Calculated properties

Calculations on Pd3YH [No. 194] with r²SCAN, harmonic yield a lowest optical phonon frequency ω_opt(Γ) in r2SCAN (< 0 if imaginary) of 93 1/cm, a highest q = 0 phonon frequency from the analytic part of the r2SCAN dynamical matrix of 1131 1/cm, a lowest wavenumber of the cell-doubling phonons calculated with r2SCAN (negative if imaginary) of 57 1/cm, a largest imaginary phonon frequency (r2SCAN, given as negative, 0 if none) of 0 1/cm, a highest lattice vibrational frequency from the r2SCAN meta-GGA of 1149 1/cm and a mode-averaged phonon frequency ω_avg from the r2SCAN meta-GGA of 302 1/cm.

With r²SCAN+rVV10, harmonic, we obtain for ternary skutterudite Ge3Ir2Se3 (element: Ge) a lowest optical phonon frequency ω_opt(Γ) in r2SCAN (< 0 if imaginary) of 74 1/cm, a highest q = 0 phonon frequency from the analytic part of the r2SCAN dynamical matrix of 315 1/cm, a lowest wavenumber of the cell-doubling phonons calculated with r2SCAN (negative if imaginary) of 51 1/cm, a largest imaginary phonon frequency (r2SCAN, given as negative, 0 if none) of 0 1/cm, a highest lattice vibrational frequency from the r2SCAN meta-GGA of 315 1/cm and a mode-averaged phonon frequency ω_avg from the r2SCAN meta-GGA of 185 1/cm.

With r²SCAN, harmonic, we obtain for LaReH9 [P-6m2] (element: H) a lowest optical phonon frequency ω_opt(Γ) in r2SCAN (< 0 if imaginary) of 102 1/cm, a highest q = 0 phonon frequency from the analytic part of the r2SCAN dynamical matrix of 1963 1/cm, a lowest wavenumber of the cell-doubling phonons calculated with r2SCAN (negative if imaginary) of 59 1/cm, a largest imaginary phonon frequency (r2SCAN, given as negative, 0 if none) of 0 1/cm, a highest lattice vibrational frequency from the r2SCAN meta-GGA of 1963 1/cm and a mode-averaged phonon frequency ω_avg from the r2SCAN meta-GGA of 940 1/cm.

With r²SCAN, harmonic, we obtain for Cs8Hf4AsF21 [P3m1] a lowest optical phonon frequency ω_opt(Γ) in r2SCAN (< 0 if imaginary) of 26 1/cm, a highest q = 0 phonon frequency from the analytic part of the r2SCAN dynamical matrix of 579 1/cm, a lowest wavenumber of the cell-doubling phonons calculated with r2SCAN (negative if imaginary) of 18 1/cm, a largest imaginary phonon frequency (r2SCAN, given as negative, 0 if none) of 0 1/cm, a highest lattice vibrational frequency from the r2SCAN meta-GGA of 580 1/cm and a mode-averaged phonon frequency ω_avg from the r2SCAN meta-GGA of 193 1/cm.

Calculations on PtRbCsP2 [No. 63] (element: Rb) with r²SCAN+rVV10, harmonic yield a lowest optical phonon frequency ω_opt(Γ) in r2SCAN (< 0 if imaginary) of 41 1/cm, a highest q = 0 phonon frequency from the analytic part of the r2SCAN dynamical matrix of 507 1/cm, a lowest wavenumber of the cell-doubling phonons calculated with r2SCAN (negative if imaginary) of 21 1/cm, a largest imaginary phonon frequency (r2SCAN, given as negative, 0 if none) of 0 1/cm, a highest lattice vibrational frequency from the r2SCAN meta-GGA of 508 1/cm and a mode-averaged phonon frequency ω_avg from the r2SCAN meta-GGA of 145 1/cm.

Calculations on ZnCu2SiO4 [No. 21] (element: Cu) with r²SCAN, harmonic yield a lowest optical phonon frequency ω_opt(Γ) in r2SCAN (< 0 if imaginary) of 91 1/cm, a highest q = 0 phonon frequency from the analytic part of the r2SCAN dynamical matrix of 929 1/cm, a lowest wavenumber of the cell-doubling phonons calculated with r2SCAN (negative if imaginary) of 39 1/cm, a highest lattice vibrational frequency from the r2SCAN meta-GGA of 1013 1/cm, a mode-averaged phonon frequency ω_avg from the r2SCAN meta-GGA of 394 1/cm and an upper bound over lower bound of the lowest forbidden phonon frequency range (DFT-r2SCAN, 1 if there is none) of 1.02.

Calculations on antifluorite Li2Te with r²SCAN, harmonic yield a lowest optical phonon frequency ω_opt(Γ) in r2SCAN (< 0 if imaginary) of 251 1/cm, a highest q = 0 phonon frequency from the analytic part of the r2SCAN dynamical matrix of 301 1/cm, a lowest wavenumber of the cell-doubling phonons calculated with r2SCAN (negative if imaginary) of 57 1/cm, a largest imaginary phonon frequency (r2SCAN, given as negative, 0 if none) of 0 1/cm, a highest lattice vibrational frequency from the r2SCAN meta-GGA of 400 1/cm and a mode-averaged phonon frequency ω_avg from the r2SCAN meta-GGA of 214 1/cm.

Calculations on gamma-FeLiO2 [No. 141] with harmonic phonons (r²SCAN, with PBE+U's Born charges) yield a lowest optical phonon frequency ω_opt(Γ) in r2SCAN (< 0 if imaginary) of 130 1/cm, a highest q = 0 phonon frequency from the analytic part of the r2SCAN dynamical matrix of 526 1/cm, a lowest wavenumber of the cell-doubling phonons calculated with r2SCAN (negative if imaginary) of 107 1/cm, a largest imaginary phonon frequency (r2SCAN, given as negative, 0 if none) of 0 1/cm, a highest lattice vibrational frequency from the r2SCAN meta-GGA of 642 1/cm and a mode-averaged phonon frequency ω_avg from the r2SCAN meta-GGA of 353 1/cm.

With r²SCAN, harmonic, we obtain for AuCuPdLi [No. 129] (at: M) a lowest optical phonon frequency ω_opt(Γ) in r2SCAN (< 0 if imaginary) of 75 1/cm, a highest q = 0 phonon frequency from the analytic part of the r2SCAN dynamical matrix of 406 1/cm, a lowest wavenumber of the cell-doubling phonons calculated with r2SCAN (negative if imaginary) of -23 1/cm, a largest imaginary phonon frequency (r2SCAN, given as negative, 0 if none) of -23 1/cm, a highest lattice vibrational frequency from the r2SCAN meta-GGA of 414 1/cm and a DFT-r2SCAN lowest phonon wavenumber at q = M (negative for an imaginary mode) of -23 1/cm.

With r²SCAN, harmonic, we obtain for rock-salt ScSe a lowest optical phonon frequency ω_opt(Γ) in r2SCAN (< 0 if imaginary) of 237 1/cm, a highest q = 0 phonon frequency from the analytic part of the r2SCAN dynamical matrix of 237 1/cm, a lowest wavenumber of the cell-doubling phonons calculated with r2SCAN (negative if imaginary) of 35 1/cm, a largest imaginary phonon frequency (r2SCAN, given as negative, 0 if none) of 0 1/cm, a highest lattice vibrational frequency from the r2SCAN meta-GGA of 239 1/cm and a mode-averaged phonon frequency ω_avg from the r2SCAN meta-GGA of 154 1/cm.

Calculations on MoNiLi3O5 [No. 2] with harmonic phonons (r²SCAN, with PBEsol+U's Born charges) yield a lowest optical phonon frequency ω_opt(Γ) in r2SCAN (< 0 if imaginary) of 146 1/cm, a highest q = 0 phonon frequency from the analytic part of the r2SCAN dynamical matrix of 724 1/cm, a lowest wavenumber of the cell-doubling phonons calculated with r2SCAN (negative if imaginary) of 74 1/cm, a largest imaginary phonon frequency (r2SCAN, given as negative, 0 if none) of 0 1/cm, a highest lattice vibrational frequency from the r2SCAN meta-GGA of 765 1/cm and a mode-averaged phonon frequency ω_avg from the r2SCAN meta-GGA of 369 1/cm.

Calculations on Be2ZnN2 [No. 164] with r²SCAN, harmonic yield a lowest optical phonon frequency ω_opt(Γ) in r2SCAN (< 0 if imaginary) of 127 1/cm, a highest q = 0 phonon frequency from the analytic part of the r2SCAN dynamical matrix of 734 1/cm, a lowest wavenumber of the cell-doubling phonons calculated with r2SCAN (negative if imaginary) of 77 1/cm, a largest imaginary phonon frequency (r2SCAN, given as negative, 0 if none) of 0 1/cm, a highest lattice vibrational frequency from the r2SCAN meta-GGA of 935 1/cm and a mode-averaged phonon frequency ω_avg from the r2SCAN meta-GGA of 497 1/cm.

With r²SCAN, harmonic, we obtain for Nd2Pb2O7 [No. 227] (element: Nd) a lowest optical phonon frequency ω_opt(Γ) in r2SCAN (< 0 if imaginary) of 76 1/cm, a highest q = 0 phonon frequency from the analytic part of the r2SCAN dynamical matrix of 623 1/cm, a lowest wavenumber of the cell-doubling phonons calculated with r2SCAN (negative if imaginary) of 63 1/cm, a largest imaginary phonon frequency (r2SCAN, given as negative, 0 if none) of 0 1/cm, a highest lattice vibrational frequency from the r2SCAN meta-GGA of 637 1/cm and a mode-averaged phonon frequency ω_avg from the r2SCAN meta-GGA of 292 1/cm.

Calculations on chalcopyrite ZnGeP2 [I-42d] (element: Ge) with r²SCAN+rVV10, harmonic yield a lowest optical phonon frequency ω_opt(Γ) in r2SCAN (< 0 if imaginary) of 100 1/cm, a highest q = 0 phonon frequency from the analytic part of the r2SCAN dynamical matrix of 398 1/cm, a lowest wavenumber of the cell-doubling phonons calculated with r2SCAN (negative if imaginary) of 79 1/cm, a largest imaginary phonon frequency (r2SCAN, given as negative, 0 if none) of 0 1/cm, a highest lattice vibrational frequency from the r2SCAN meta-GGA of 405 1/cm and a mode-averaged phonon frequency ω_avg from the r2SCAN meta-GGA of 248 1/cm. Measurements on ZnGeP2 (I-42d) find a highest zone-centre phonon of 399 cm⁻¹ (optical phonon spectroscopy).

With r²SCAN, harmonic, we obtain for Sm2Pb2O7 [No. 227] (element: Sm) a lowest optical phonon frequency ω_opt(Γ) in r2SCAN (< 0 if imaginary) of 76 1/cm, a highest q = 0 phonon frequency from the analytic part of the r2SCAN dynamical matrix of 636 1/cm, a lowest wavenumber of the cell-doubling phonons calculated with r2SCAN (negative if imaginary) of 64 1/cm, a largest imaginary phonon frequency (r2SCAN, given as negative, 0 if none) of 0 1/cm, a highest lattice vibrational frequency from the r2SCAN meta-GGA of 650 1/cm and a mode-averaged phonon frequency ω_avg from the r2SCAN meta-GGA of 294 1/cm.

Calculations on rock-salt YTe with r²SCAN+rVV10, harmonic yield a lowest optical phonon frequency ω_opt(Γ) in r2SCAN (< 0 if imaginary) of 174 1/cm, a highest q = 0 phonon frequency from the analytic part of the r2SCAN dynamical matrix of 174 1/cm, a lowest wavenumber of the cell-doubling phonons calculated with r2SCAN (negative if imaginary) of 10 1/cm, a largest imaginary phonon frequency (r2SCAN, given as negative, 0 if none) of 0 1/cm, a highest lattice vibrational frequency from the r2SCAN meta-GGA of 176 1/cm and a mode-averaged phonon frequency ω_avg from the r2SCAN meta-GGA of 110 1/cm.